{"formula": "chalcopyrite silver gallium diselenide", "sg": "No. 122", "xc": "a search for surface states (r2SCAN)", "remark": "may differ on a face or cut of like energy", "calculated energy depth to which empty surface states extend into the bandgap [eV]": 0.00, "calculated band gap narrowing due to occupied surface states [eV]": 0.00, "calculated combined extension of occupied and unoccupied surface states into the gap [eV]": 0.00}
{"formula": "SbSiTe₃", "sg": "No. 148", "case": "start: r²SCAN", "xc": "GW (G₀W₀@r2SCAN)", "calculated VBM–CBM gap [eV]": 0.78, "expt.": "band gap 0.6 eV (powder, optical absorption edge)"}
{"formula": "(10-11)-oriented NaSr₃NbO₆ surface", "sg": "No. 167", "xc": "DFT (r2SCAN)", "remark": "may be polar", "γ_surf [J/m2]": 1.14}
{"formula": "BeCdSi2P4", "sg": "I-4", "xc": "HSE06 with spin-orbit coupling where it matters, averaged at 300 K, over all directions", "direction-averaged hole mass from HSE06 [m0]": 0.52}
{"formula": "Li₃TlNb₈O₂₂", "sg": "No. 1", "xc": "DD-r2SCANH with spin-orbit coupling", "calculated VBM–CBM gap [eV]": 3.71}
{"formula": "(221)-oriented Rb₂NaMoCl₆ surface", "sg": "No. 225", "xc": "r2SCAN+U+rVV10", "γ_surf [J/m2]": 0.40}
{"formula": "Cd4Te3S", "sg": "Pmm2", "xc": "hybrid DFT (HSE06)", "calculated VBM–CBM gap [eV]": 1.35}
{"formula": "spinel magnesium orthogermanate", "xc": "DFT (r2SCAN)", "lowest energy change on exchanging the positions of two dissimilar atoms [eV]": 2.57}
{"formula": "(321)-oriented V₅Ge₃ surface", "sg": "No. 140", "xc": "r2SCAN+rVV10", "WF [eV]": 4.28}
{"formula": "CaLaMnSbO₆", "sg": "No. 7", "xc": "r2SCAN+U", "D_calc [g cm⁻³]": 5.83, "formation energy ΔEcp relative to the most competing phases [meV per atom]": -7}
{"formula": "(110)-oriented Ti₄VSi₃ surface", "sg": "No. 140", "xc": "DFT (r2SCAN)", "γ_surf [J/m2]": 2.35}
{"formula": "Hf₄C₃N", "sg": "No. 166", "case": "single tantalum impurity atom", "xc": "DFT (r2SCAN)", "enthalpy of solution of Ta [eV]": -1.52, "enthalpy of dissolution per Ta atom at saturation [eV]": -0.02, "V(cell with one Ta solute) − V(pristine cell) [Å³]": -3.3}